First-principles data

At the DFT-PBE level, the (110) ordered W$_{0.25}$Mo$_{0.75}$ surface [P4/mmm, tetragonal] (9.0 Å film) shows a theoretical band gap of 0.00 eV.
As measured, C (Fd-3m) has a band gap of 5.5 eV (diamond). According to GW (G₀W₀@PBEsol), cubic diamond (carbon) has a theoretical band gap of 5.42 eV.
At the HSE06@PBE level, the (11-20) surface of GaBAs2 [R3m] (7.5 Å film) shows a theoretical band gap of 1.28 eV.
At the DFT-PBEsol level, strontiofluorite (strontium fluoride) shows a theoretical band gap of 6.89 eV.